First-principles data

Formula & Space group & Case & experimental value & Functional & Result \\
\hline
lanthanum palladium boride (LaPd₃B) & Pm-3m & - & volume 15.13 Å³/atom (diffraction) & HISS & average volume per atom 16.9 Å³ per atom \\
Ti-Ir-Cu-In compound TiIrCuIn & F-43m & lattice parameters set to ZrIrCuIn values & - & HSE & mean density of states in a window of roughly ±0.2 eV centred on EF 0.661 states/eV per atom; average vF 3.872 10⁵ m/s \\
C10H12N2O8S2 & P-1 & at 2 GPa & - & rVV10 & calculated electronic band gap 3.43 eV \\
lanthanum lead hafnium oxide (La₂PbHfO₆) & R3 & lattice parameters set to La₂PbTiO₆ values & - & HSE & calculated electronic band gap 4.29 eV \\
MnNi6Zn & P4/mmm & - & - & r²SCAN & mean density of states in a window of roughly ±0.2 eV centred on EF 0.659 states/eV per atom; spin polarization ratio near the Fermi energy -49.23 %; maximum atom-resolved spin moment 3.558 μB \\
Hf4ZrMn5 & P4/mmm & spins alternating (110) planes & - & GGA-PBEsol & maximum atom-resolved spin moment 0.001 μB \\
Pd-Ni-Sn compound PdNiSn₂ & P4mm & +3% equibiaxial strain in (001) & - & DFT-LDA & mean density of states in a window of roughly ±0.2 eV centred on EF 0.454 states/eV per atom; average vF 5.267 10⁵ m/s \\
SrHOCl & C2/m & - & - & HSE & calculated lowest direct band-gap energy E_dir 6.425 eV \\
tantalum palladium silicide (Ta₃PdSi₃) & C2/m & - & - & r²SCAN & mean radius of the first coordination shell around the tantalum site 2.768 angstrom \\
GeC & P3m1 & at p = 5 GPa & - & GLLB-SC & calculated lowest direct band-gap energy E_dir 4.295 eV \\
C₄H₄As₈ & P2₁/c & - & - & PBE0 & calculated electronic band gap 1.60 eV \\
HgBeGe₂P₄ & Ama2 & - & - & GGA-PBEsol & average volume per atom 19.6 Å³ per atom \\